Computed values

HSE gives C₄H₁₂I₄N₂ (space group P1̄) (at 4 GPa) a calculated VBM–CBM gap of 2.59 eV.
GGA-PBEsol predicts that Au₁₂In₃Sb (space group Fmm2) has a calculated VBM–CBM gap of 0.00 eV.
r²SCAN gives W₅CoRu₅Pt (space group Imm2) (on the lattice of Nb5CoRu5Pt) a calculated VBM–CBM gap of 0.00 eV.
HSE12s predicts that Ti₂ReSe₂Te₄ (space group P3m1) has a calculated VBM–CBM gap of 0.00 eV.
r²SCAN gives PtCu₆ (space group Fmmm) a calculated VBM–CBM gap of 0.00 eV.
WC gives RbAuCl4 (space group C2/c) a calculated VBM–CBM gap of 1.92 eV. Measurements on RbAuCl4 (C2/c) find an optical gap of 2.37 eV (layered ABX4 type, monoclinic, powder absorption spectroscopy).
HSE12s gives MoIr₇ (space group P6̄m2) (on the lattice of MoCo7) a calculated VBM–CBM gap of 0.00 eV.
LAK predicts that hexagonal close-packed Ta has a calculated VBM–CBM gap of 0.00 eV. Experiment gives Ta (phase not stated) a band gap of 0 eV (a metal, no gap).
PBEsol+DMFT gives TiZnSn (space group P6₃/mmc) (on the lattice of TiZnAl) a calculated VBM–CBM gap of 0.00 eV.
r²SCAN gives Sr₂Cu₂CdO₂Se₂ (space group I4/mmm) a calculated VBM–CBM gap of 0.48 eV.
BEEF-vdW predicts that Li₄NpO₅ (space group I4/m) has a calculated VBM–CBM gap of 1.04 eV.
TASK gives CoMo₂Ru₃ (space group P6̄m2) (on the lattice of WMo2Ru3) a calculated VBM–CBM gap of 0.00 eV.